Calculated properties

Mn2OF3 [No. 74]; r²SCAN+U shifted to the HSE06 gap; na(589 nm) 3.33; refractive index nb at 589 nm 2.58; refractive index nc at 589 nm 3.98
Tl5AtF8 [No. 82]; r²SCAN shifted to the HSE06 gap; ordinary index no at 589 nm (E ⊥ c) 2.02; refractive index nc at 589 nm 1.94
Yb2ZnS2O14Te2 [No. 2]; r²SCAN shifted to the HSE06 gap; n at 589 nm along the indicatrix axis 24° from the crystallographic c axis 1.67; refractive index n at 42° from [100] (λ = 589 nm) 1.74; refractive index n at 48° from [100] (λ = 589 nm) 1.74
In4Se3S [Pmn21]; r²SCAN+rVV10 shifted to the HSE06 gap; na(589 nm) 3.47; refractive index nb at 589 nm 3.39; refractive index nc at 589 nm 2.89
ErPm2Li3Se6 [No. 12]; r²SCAN shifted to the HSE06 gap; n(589 nm, E ⊥ ab) 2.57; na(589 nm) 2.72; refractive index nb at 589 nm 2.72
NpAg2SrBr8 [No. 2]; r²SCAN+rVV10 shifted to the HSE06 gap; n (λ = 589 nm, E at 33° to b) 2.02; n at 589 nm along the indicatrix axis 23° from the crystallographic c axis 2.11; refractive index n at 43° from [100] (λ = 589 nm) 2.34
SrCuCo2F8 [Cmmm]; r²SCAN+U shifted to the HSE06 gap; na(589 nm) 1.56; refractive index nb at 589 nm 1.47; refractive index nc at 589 nm 1.54
AlN [P42/mnm]; r²SCAN shifted to the HSE06 gap; ordinary index no at 589 nm (E ⊥ c) 2.01; refractive index nc at 589 nm 1.98 [experimental value: AlN (P63mc): refractive index = 2.2 (at 400 nm, in the basal plane, 300 K), refractive index = 2.2 (at 589 nm, along c)]
C3H4EuN4O3 [No. 14]; r²SCAN+rVV10 shifted to the HSE06 gap; refractive index nb at 589 nm 1.61; n (λ = 589 nm, E nearly ⊥ bc) 1.63; n at 589 nm along the indicatrix axis 3° from the crystallographic c axis 1.85
Be2MgK2Se4 [No. 12]; r²SCAN shifted to the HSE06 gap; index of refraction at 589 nm almost perpendicular to the ab-plane 2.21; refractive index nb at 589 nm 2.25; refractive index n at 6° from [100] (λ = 589 nm) 2.27
Pb4(CO3)Cl6·H2O [No. 11]; r²SCAN shifted to the HSE06 gap + spin-orbit coupling; n at 589 nm along the indicatrix axis 38° from the crystallographic c axis 2.19; refractive index nb at 589 nm 2.24; refractive index n at 40° from [100] (λ = 589 nm) 2.27
Sn2MgNa2Se6 [No. 12]; r²SCAN+rVV10 shifted to the HSE06 gap; index of refraction at 589 nm almost perpendicular to the ab-plane 2.70; refractive index nb at 589 nm 3.17; refractive index n at 3° from [100] (λ = 589 nm) 3.20